Compound	Space group	Case	measured	Functional	Refractive index at 589 nm including excitonic effects
2H-silver aluminum oxide	-	-	-	HSE06+BSE	2.474
Ga5AlB2N8	P3m1, no. 156	under an applied pressure of 12 GPa	-	HSE06+BSE	2.299
BaSnCl4	P4/mmm, no. 123	-	-	G0W0+BSE	2.037
monoclinic HfO2	P21/c	-	HfO2 (monoclinic, P21/c): refractive index = 2.03 (film, at 550 nm, spectroscopic ellipsometry)	HSE06+BSE	2.221
Ge2N2O	Cmc21, no. 36	+1.12% shear, axes [100] and [010]	Ge2N2O (phase not stated): refractive index = 1.8 (film, GeO2 layer nitrided by long ammonia anneal)	HSE06+BSE	2.085
BaCa2ZnSi2O8	P-3m1, no. 164	-	-	HSE06+BSE	1.894
PbClI	P4/nmm, no. 129	-	-	HSE06+BSE	3.024
CdZrO3	R-3c	-	-	HSE06+BSE	2.261
Sc4SiGeO10	I-4m2, no. 119	+4.5% shear, axes [110] and [001]	-	HSE06+BSE	1.956
Mg6GeO8	Fm-3m, no. 225	-	-	HSE06+BSE	1.819
paraelectric barium monoaluminate	-	[0001] axis strained uniaxially by +1.2%	unstrained BaAl2O4 (P63): refractive index = 1.683 (at 589 nm)	HSE06+BSE	1.792
SrLa2SnO6	R3	+2% biaxial strain in the (0001) plane	-	G0W0+BSE	2.048
B1 aluminum nitride	-	[110] axis strained uniaxially by -2%	unstrained AlN (P63mc): refractive index = 2.11 (at 1550 nm, 300 K)	HSE06+BSE	2.354
cubic silicon nitride	-	[110] axis strained uniaxially by -0.8%	unstrained Si3N4 (amorphous, noncrystalline): refractive index = 1.998 (at 1240 nm)	HSE06+BSE	2.260
K2NaTa3O9	P-3m1, no. 164	ε_biax = -2.4% in the (0001) plane	-	HSE06+BSE	2.324
Ga2SiGeO6	P31m, no. 157	under an applied pressure of 3 GPa	-	HSE06+BSE	1.943